First-principles data

We ran DFT-r2SCAN on LaAu2Pb2 [P4/nmm] and found that its calculated energy band gap is 0.0 eV.
When FeCuAl2 [P4/mmm] is calculated with DFT-r2SCAN, the calculated energy band gap is 0.0 eV.
We ran DFT-HSE06 on OsSb2O6 [C2/c] and found that its calculated energy band gap is 1.8 eV.
When Mn2MoF7 [C2221] is calculated with DFT-HSE06, the calculated energy band gap is 3.9 eV.
We ran DD-RSH-CAM with spin-orbit coupling on Sb2Si3S6 [P-1] and found that its calculated energy band gap is 1.9 eV.
We ran DFT-HSE06 on WO3 [P-421c] and found that its calculated energy band gap is 2.9 eV. In experiments on WO3 (P21/c), the band gap is 2.7 eV.
We ran DFT-HSE06 on KTl2Fe3O6 [P21] and found that its calculated energy band gap is 3.1 eV.
When CuTaO3 [C2/m] is calculated with DFT-HSE06, the calculated energy band gap is 2.9 eV. Experiment gives CuTaO3 (R-3c) a band gap of 2.23 eV (powder, diffuse reflectance).
We ran DFT-r2SCAN on Y2Cr3Sn5 [Ibam] and found that its calculated energy band gap is 0.0 eV.
When VPd5Te2 [I4/mmm] is calculated with DFT-PBEsol, the calculated energy band gap is 0.0 eV.
When Be15AlSb5O28 [R3m] is calculated with DFT-r2SCAN, the calculated energy band gap is 3.3 eV.
When Ba3SrMg2Ir2O12 [Pn-3m] is calculated with DFT-HSE06, the calculated energy band gap is 1.6 eV.